Co4Ir3 (Immm, #71) | BEEF-vdW (remark: doubtful) | volume: 12.5 Å³/atom
CrZr3N4 (R-3m, #166) | DFT-PBEsol | volume: 10.9 Å³/atom
IrO2 (R-3m) | r2SCAN+D3(BJ) | volume: 11.8 Å³/atom; vs experimental value: IrO2 (P42/mnm): volume = 10.68 Å³/atom (diffraction)
InGaS2 (P3m1) | MACE-MPA-0+D3(BJ) (machine-learned potential) | volume: 24.2 Å³/atom